{"formula": "tetragonal BeRaCl4", "sg": "I4_1/a", "xc": "r2SCAN+rVV10", "magnetic moment per atom [μB per atom]": 0.00}
{"formula": "RbCu3Br4", "sg": "R32", "xc": "r2SCAN+rVV10", "magnetic moment per atom [μB per atom]": 0.00}
{"formula": "BiInSe3", "sg": "R3m", "xc": "r²SCAN", "magnetic moment per atom [μB per atom]": 0.00}
{"formula": "In2Te", "sg": "P-3m1", "xc": "r2SCAN+rVV10", "magnetic moment per atom [μB per atom]": 0.00}
{"formula": "hexagonal ErPmCl6", "sg": "P-6", "xc": "r²SCAN", "remark": "4f moments left out", "magnetic moment per atom [μB per atom]": 0.00}
{"formula": "hexagonal Mg3N", "sg": "P6_3/mmc", "xc": "r²SCAN", "magnetic moment per atom [μB per atom]": 0.00}
{"formula": "rhombohedral In3PbF5", "sg": "R32", "xc": "optB86b-vdW", "magnetic moment per atom [μB per atom]": 0.00}
{"formula": "rhombohedral Al2Cu4Ni", "sg": "R-3m", "xc": "PBEsol", "magnetic moment per atom [μB per atom]": 0.00}
{"formula": "rhombohedral Ti2ScB4C", "sg": "R-3m", "xc": "r²SCAN", "magnetic moment per atom [μB per atom]": 0.00}
{"formula": "trigonal Ac3Na3Se2S4", "sg": "P-3m1", "xc": "r²SCAN", "magnetic moment per atom [μB per atom]": 0.00}
{"formula": "LaRh2Ga2", "sg": "P4/nmm", "xc": "r²SCAN", "magnetic moment per atom [μB per atom]": 0.00}
{"formula": "cubic ZnMgCs2Cl6", "sg": "Fm-3m", "xc": "HSE06", "magnetic moment per atom [μB per atom]": 0.00}
{"formula": "Y3InO", "sg": "Pm-3m", "xc": "r²SCAN", "magnetic moment per atom [μB per atom]": 0.00}
{"formula": "cubic WCoBa2O6", "sg": "Fm-3m", "xc": "r2SCAN+U", "magnetic moment per atom [μB per atom]": 0.00, "experiment": "saturation moment per atom = 0.21 μB (in a saturating field, 1.6 K, pulsed-field magnetization)"}
{"formula": "monoclinic HfCeO4", "sg": "P2_1", "xc": "r²SCAN", "magnetic moment per atom [μB per atom]": 0.00}
{"formula": "monoclinic Ta2InTbO8", "sg": "P2", "xc": "r²SCAN", "remark": "4f moments left out", "magnetic moment per atom [μB per atom]": 0.00}
{"formula": "tetragonal Ga2NaGe2", "sg": "I4/mmm", "xc": "PBE", "magnetic moment per atom [μB per atom]": 0.00}
{"formula": "hexagonal ZnKP", "sg": "P-6m2", "xc": "r2SCAN+rVV10", "magnetic moment per atom [μB per atom]": 0.00}
{"formula": "tetragonal Ba5Ge3", "sg": "I4/mcm", "xc": "r²SCAN", "magnetic moment per atom [μB per atom]": 0.00}
{"formula": "orthorhombic Pb2BaS3", "sg": "Immm", "xc": "r2SCAN+rVV10", "magnetic moment per atom [μB per atom]": 0.00}
{"formula": "tetragonal AuLi3N4", "sg": "P4/mmm", "xc": "PBE", "magnetic moment per atom [μB per atom]": 0.00}
{"formula": "tetragonal Li3PS4", "sg": "I-42m", "xc": "r²SCAN", "magnetic moment per atom [μB per atom]": 0.00}
{"formula": "cubic InZr3", "sg": "Pm-3m", "xc": "PBE", "magnetic moment per atom [μB per atom]": 0.00}
{"formula": "rhombohedral Al4NiLaGe2", "sg": "R-3m", "xc": "r²SCAN", "magnetic moment per atom [μB per atom]": 0.00}
{"formula": "orthorhombic FeSbO4", "sg": "Cmmm", "xc": "r²SCAN", "magnetic moment per atom [μB per atom]": 0.00}
{"formula": "monoclinic TlAsTe2", "sg": "Cc", "xc": "r²SCAN", "magnetic moment per atom [μB per atom]": 0.00}
{"formula": "tetragonal NbCu3Se4", "sg": "I-42m", "xc": "r2SCAN+rVV10", "magnetic moment per atom [μB per atom]": 0.00}
{"formula": "triclinic In2CuTe3Br", "sg": "P1", "xc": "r2SCAN+rVV10", "magnetic moment per atom [μB per atom]": 0.00}
{"formula": "tetragonal Al2Co2YC", "sg": "P4/mmm", "xc": "r²SCAN", "remark": "the magnetic order is undecided", "magnetic moment per atom [μB per atom]": 0.29}
{"formula": "tetragonal Au5RbP2", "sg": "I4/mmm", "xc": "r²SCAN", "magnetic moment per atom [μB per atom]": 0.00}
{"formula": "tetragonal CdBeSi2As4", "sg": "I-4", "xc": "r2SCAN+rVV10", "magnetic moment per atom [μB per atom]": 0.00}
{"formula": "Pt2ZnIn2Sn", "sg": "P-4m2", "xc": "r²SCAN", "magnetic moment per atom [μB per atom]": 0.00}